DFT results

HSE06 run on Mg2CdZnS4 [I-42m] finished: computed lowest direct bandgap = 3.46 eV, computed Eg^SOC = 3.43 eV
HSE06 run on KSbO2 [C2/c] finished: computed lowest direct bandgap = 2.93 eV, computed Eg^SOC = 2.93 eV
HSE06 run on SmGeO [R-3m] (remark: 4f levels left out) finished: computed lowest direct bandgap = 1.68 eV, computed Eg^SOC = 1.29 eV
HSE06 run on Zn4O3S [I-42m] finished: computed lowest direct bandgap = 2.37 eV
HSE06 run on Hf3SiO8 [P-43m] finished: computed lowest direct bandgap = 6.07 eV
HSE06 run on Na6UMo4O18 [P-1] finished: computed lowest direct bandgap = 4.26 eV
HSE06 run on Ti8O13 [R-3] finished: computed lowest direct bandgap = 1.68 eV, mass density = 3.93 g/cm^3, signed distance to the hull of all other phases (positive above) = 38 meV per atom
r2SCAN+rVV10 run on MgZnS2 [P-4m2] finished: computed lowest direct bandgap = 3.21 eV
HSE06 run on Li2ZnGeO4 (lithium zinc orthogermanate) [Pc] finished: computed lowest direct bandgap = 5.12 eV, computed Eg^SOC = 5.12 eV
HSE06 run on Ag2SiO3 [P212121] finished: computed lowest direct bandgap = 2.03 eV, computed Eg^SOC = 2.01 eV
HSE06 run on Sn4Se3S [Pm] finished: computed lowest direct bandgap = 1.49 eV, computed Eg^SOC = 1.09 eV, mass density = 5.67 g/cm^3, signed distance to the hull of all other phases (positive above) = 4 meV per atom; vs observed: Sn4Se3S (alloy, Pnma): band gap = 0.99 eV (77 K)
HSE06 run on Al2GeS [Pna2_1] finished: computed lowest direct bandgap = 2.22 eV, computed Eg^SOC = 2.17 eV, mass density = 3.00 g/cm^3, signed distance to the hull of all other phases (positive above) = 50 meV per atom
HSE06 run on wurtzite-stannite copper zinc silicon selenide finished: computed lowest direct bandgap = 1.68 eV, computed Eg^SOC = 1.65 eV; vs observed: smallest direct gap = 2.35 eV (wurtz-stannite, 300 K), band gap = 2.2 eV (wurtz-stannite, 300 K, indirect)
HSE06+D3 run on In2SbP [P-4m2] finished: computed lowest direct bandgap = 0.53 eV, computed Eg^SOC = 0.34 eV, mass density = 5.50 g/cm^3, signed distance to the hull of all other phases (positive above) = 53 meV per atom
HSE06 run on Mg2SnGeP4 [I-4] finished: computed lowest direct bandgap = 2.25 eV
HSE06 run on Ag2TeS3 [Cc] finished: computed lowest direct bandgap = 1.97 eV
HSE06 run on Sb2Te2S [R-3m] finished: computed lowest direct bandgap = 0.46 eV, computed Eg^SOC = 0.15 eV
HSE06 run on Ag2CdSiS4 [Pc] finished: computed lowest direct bandgap = 2.67 eV; vs observed: Ag2CdSiS4 (Pmn21): band gap = 2.56 eV (powder, diffuse reflectance)
HSE06 run on Ag2SiTe2Se [Cmc2_1] finished: computed lowest direct bandgap = 1.45 eV, computed Eg^SOC = 1.04 eV
HSE06 run on AgPtPS2 [Cmc2_1] finished: computed lowest direct bandgap = 1.39 eV, computed Eg^SOC = 1.00 eV, mass density = 7.24 g/cm^3, signed distance to the hull of all other phases (positive above) = 49 meV per atom
HSE06 run on Mg7Al22O40 [Cm] finished: computed lowest direct bandgap = 5.65 eV, mass density = 3.62 g/cm^3, signed distance to the hull of all other phases (positive above) = 43 meV per atom
HSE06 run on Cu2HgGeTe2S2 [C2] finished: computed lowest direct bandgap = 0.69 eV, computed Eg^SOC = 0.61 eV
HSE06 run on K2TeBr2Cl4 [I4/m] finished: computed lowest direct bandgap = 3.34 eV
r2SCAN+rVV10 run on ThSe3 [P21/m] finished: computed lowest direct bandgap = 1.50 eV
HSE06 run on Cu2MgSiTe4 [I-42m] finished: computed lowest direct bandgap = 1.64 eV, computed Eg^SOC = 1.34 eV
HSE06 run on Ba3SnO4 [Pmn2_1] finished: computed lowest direct bandgap = 3.57 eV, computed Eg^SOC = 2.90 eV
HSE06 run on SrCaTi2O6 [Cmcm] finished: computed lowest direct bandgap = 3.60 eV, computed Eg^SOC = 3.57 eV
HSE06+D3 run on kesterite Ag2ZnSnTe4 finished: computed lowest direct bandgap = 1.01 eV, computed Eg^SOC = 0.78 eV, mass density = 6.17 g/cm^3, signed distance to the hull of all other phases (positive above) = 42 meV per atom
HSE06 run on CdZn3S4 [P-43m] finished: computed lowest direct bandgap = 2.88 eV, computed Eg^SOC = 2.85 eV, mass density = 4.27 g/cm^3, signed distance to the hull of all other phases (positive above) = 16 meV per atom; vs observed: Cd0.25Zn0.75S (alloy, P63mc): band gap = 3.2 eV (film, optical absorption)
r2SCAN run on TiOF [P42/m] finished: computed lowest direct bandgap = 0.52 eV
HSEsol run on Ga2SnTe [I-42d] finished: computed lowest direct bandgap = 0.71 eV, mass density = 5.51 g/cm^3, signed distance to the hull of all other phases (positive above) = 36 meV per atom
HSE06 run on SrCa2P2 [Pnma] finished: computed lowest direct bandgap = 1.76 eV, computed Eg^SOC = 1.72 eV